Computed values

Formula, Space group, Case, Method, Remark, Result, experiment
NbMoCo, I4mm, -, r2SCAN-L, -, density of states within about 0.2 eV of the Fermi level 1.010 states/eV per atom; mean Fermi velocity 3.725 10⁵ m/s, -
LiTlTiF6, P312, +3% biaxial strain in the (0001) plane, DD-r2SCANH, -, calculated band gap 7.44 eV, -
Mg2GdAg, I4/mmm, at a pressure of 3 GPa, HSE06, -, calculated band gap 0.00 eV, -
Ir8Si, I4/mmm, same cell size and shape as Ni8Si, HSE06, -, calculated band gap 0.00 eV, -
PbAu2SiSe4, I222, -, PBEsol, doubtful: it relaxed to a cell whose proportions differ from the given one's by over 8%, electron effective mass 0.29 m_e, -
AgAu3Al4O8, R-3m, -, r2SCAN+D4, -, lowest optical phonon at the zone centre (negative if imaginary) 90.59 cm⁻¹, -
Cu2GeS3, Imm2, -, MS-PBEl, -, volume 18.6 Å³/atom, -
CaSnSb2, I-42d, -, PBEsol, -, volume 35.2 Å³/atom, -
AgCu7, Fm-3m, -, MACE-MPA-0 (machine-learned potential), -, bulk modulus 125 GPa, -
Cr2AlC MAX phase, -, -, r2SCAN, -, formation energy -0.10 eV/atom, -
Ge7S2SeTe4, R3m, -, HSE06, -, calculated smallest direct gap 0.890 eV, -
LaLuO3, R-3c, -, SevenNet-l3i5+D3(BJ) (machine-learned potential), without LO-TO splitting, highest zone-center phonon 659 cm-1, -
Cs5AuO2Se, P4/mmm, -, LAK, -, volume 38.7 Å³/atom, -
Sn3Ge2Pb7, P3m1, -, mTASK, -, density of states within about 0.4 eV of the Fermi level 0.178 states/eV per atom, -
MoCo2B4, Immm, -, WC, -, density of states within about 0.2 eV of the Fermi level 0.262 states/eV per atom, -
La2PdAl, P4/mmm, -, PBEsol+DMFT, -, largest lasting moment of a d shell in the paramagnet 0.022 μB; largest instantaneous moment of a d shell 0.756 μB; mass enhancement of the quasiparticles 1.007, -
Pb4CdS3Se2, R3m, +1.5% equibiaxial strain in (11-20), PBEsol, -, "energy relative to the unstrained cell 2.919 meV/atom; mean in-plane stress, positive in tension 1.252 GPa", -
C9H5N, P-1, at a pressure of 1 GPa, AK13, doubtful, electron effective mass 4.91 m_e, -
Fe2Ru5Si, Pbam, -, HSE06, not the ground state, calculated band gap 0.00 eV, -
Rb2InBr4Cl, I4mm, -, MVS, doubtful, hole mass (harmonic mean over directions) 1.622 m_e, -
purple plague (AuAl2), Fm-3m, -2% equibiaxial strain in (111), MACE-MPA-0 (machine-learned potential), -, volume 18.1 Å³/atom, unstrained AuAl2 (Fm-3m): volume = 18.00 Å³/atom (diffraction)
Ta4V3CrFe4, P2/m, -, HSE06, -, density of states within about 0.4 eV of the Fermi level 0.586 states/eV per atom, -
ordered W0.4Mo0.6, C2/m, -, LDA, -, density of states within about 0.2 eV of the Fermi level 0.547 states/eV per atom, -
VCu7Ge2, I4/mmm, -, PBEsol, -, magnetic moment 0.27 μB/atom, -